Calculated properties

crystal  symmetry  case  functional  remark  result  measured
hcp elemental rhodium  P6_3/mmc, No. 194  uniaxial [0001] strain of -1%  r2SCAN meta-GGA  -  calculated band gap E_g 0.00 eV  unstrained Rh (Fm-3m): band gap = 0 eV (a metal, no gap)
TiVCo2Si2  Pmn2_1, No. 31  (001) biaxial strain, ε = -0.75%  r2SCAN meta-GGA  -  atomic volume 12.1 Å³ per atom  -
PbSb  P4/mmm  -  r2SCAN+rVV10  -  atomic volume 30.9 Å³ per atom  -
tungsten monosulfide (WS)  P-6m2, No. 187  -  MACE-MPA-0 (machine-learned potential)  doubtful: it relaxed to a cell whose proportions differ from the given one's by over 8%  ΔH_f -0.10 eV per atom  -
Co2GeSi  P4/mmm, No. 123  -  PET-OMat-S (machine-learned potential)  without LO-TO splitting  ω_max(Γ) 343 cm⁻¹  -
NaBrF  I4/mmm, No. 139  -  DFT-LDA  -  atomic volume 17.9 Å³ per atom  -
HfZr2Zn  Fm-3m  -  DFT (PBE)  -  ΔH_f 0.04 eV per atom  -
AuAgGa2  Fm-3m, No. 225  pressure: 6 GPa  revPBE  -  density of states within about 0.2 eV of the Fermi energy 0.376 states/eV per atom; avg. Fermi velocity v_F 11.16 10⁵ m/s  -